First-principles data

Sr₃Hf₂O₇ (space group Ccce) / r²SCAN / volume 14.6 Å³/atom
MgTiRh (space group P4/nmm) / r²SCAN / volume 16.2 Å³/atom
double perovskite Ba₂NiMoO₆ (space group Fm3̄m) / r²SCAN+U / volume 13.1 Å³/atom; vs measured: volume = 13.03 Å³/atom (diffraction)
NbVSi4 (space group P2) / r²SCAN / volume 13.6 Å³/atom
Er2Re3Co (space group P63/mmc) / r²SCAN / volume 17.5 Å³/atom
rock-salt MgSe / r²SCAN / volume 20.5 Å³/atom
CaMgPd (space group Pnma) / r²SCAN / volume 22.4 Å³/atom
GeTe₂ (space group I4̄2d) / r²SCAN+rVV10 / volume 33.8 Å³/atom
(C5H9N2)(HF2) (space group P21/m) / r²SCAN+rVV10 / volume 8.3 Å³/atom
SrBiMnFeO6 (space group R3) / r²SCAN / volume 11.6 Å³/atom
HoCd₄ (space group Imma) / r²SCAN / volume 22.9 Å³/atom
Fe₇Rh (space group Im3̄m) / r²SCAN / volume 12.2 Å³/atom
ScB₃O₆ (space group Ibam) / r²SCAN / volume 8.9 Å³/atom
Fe₃O₂(O₂)₃ (space group R3̄m) / HSE / volume 10.8 Å³/atom
MnFeB3 (space group Cmcm) / r²SCAN / volume 7.9 Å³/atom
anti-Ruddlesden–Popper Ba₄As₂O (space group I4/mmm) / r²SCAN / volume 33.0 Å³/atom